Computed values

formula	symmetry	system	functional	remark	result	measured
rhombohedral Ni2Fe3(0001) surface	R-3m, #166	12.3 Å thick film	GGA-PBE	-	work function 3.80 eV	-
rocksalt BaS	Fm-3m, #225	substitutional P impurity at the S site (PS), 1 in every 16 substituted	GGA-PBEsol	-	largest atomic spin magnetic moment 0.287 μB	-
orthorhombic Na2Se3(110) surface	Cmc2_1, #36	17.3 Å thick film	PET-MAD-S 1.6 (machine-learned potential)	-	surface formation energy 0.18 J/m^2	-
alpha-AgF2	-	nanosheet, 1L	PBE+D3(BJ)	-	energy of cleavage 0.54 J/m^2	-
cubic Nb2Zr	Fd-3m, #227	neutral Zr antisite on the Nb site (ZrNb), 24 atoms/cell	GGA-PBEsol	-	electronic density of states near the Fermi level (within about 0.4 eV) 1.546 states/eV per atom	-
Ni7Si4	P-6m2	-	LAK	-	electronic density of states near the Fermi level (within about 0.4 eV) 0.479 states/eV per atom	-
Laves phase CsBi2	Fd-3m	neutral Cs vacancy, 24-atom cell	r²SCAN	-	average outward displacement of the defect's nearest neighbors -0.109 Å; largest host-atom relaxation distance 0.150 Å	-
rhombohedral C	R-3m, #166	nanosheet, 1L	r²SCAN	-	work function 4.30 eV	C (graphene, P63/mmc): work function 4.6 eV (monolayer)
orthorhombic BiSeI	Pnma, #62	-	GGA-PBEsol	-	atomic volume 31.9 Å³ per atom	volume 32.34 Å³/atom (293 K, diffraction)
tetragonal SnCuAg(001) surface	I4/mmm, #139	19.9 Å thick film	GGA-PBEsol	-	avg. NN distance r_NN 2.667 Å; height difference between the highest and lowest nuclei in the film 17.92 Å; minimum distance between any two atoms 2.585 Å	-
rhombohedral AlScY2N4	R-3m, #166	neutral Al antisite on the Sc site (AlSc), 32-atom supercell, referenced to the pure elements	TPSS	doubtful: it includes the strain energy of another functional's geometry	E_f 2.21 eV	-
orthorhombic Sb2Se3	Pnma, #62	nanosheet, 3-layer	HSE06@PBE	-	computed minimum direct band gap 1.349 eV	bulk Sb2Se3 (orthorhombic, Pnma): smallest direct gap 1.17 eV (298 K)
hexagonal BN	P-6m2, #187	nanosheet, 1L	rVV10	-	computed E_gap 4.51 eV	BN (P-6m2): optical gap 5.83 eV (film, 1 layer, UV-vis absorption)
rock-salt PbTe	Fm-3m	(001) surface, 12.9 Å film	r²SCAN	-	VBM depth below vacuum 4.76 eV	PbTe (Fm-3m): ionisation energy 5 eV (sum of gap and electron affinity)
ZnS	-	slab model of the (10-10) surface, thickness ~13 Å, O replacing the outermost S atoms	HSE06@PBE	-	VBM depth below vacuum 6.43 eV	-
orthorhombic TaCrO4	Pmn2_1, #31	-	GGA-PBEsol	-	magnetic moment 0.50 μ_B/atom	-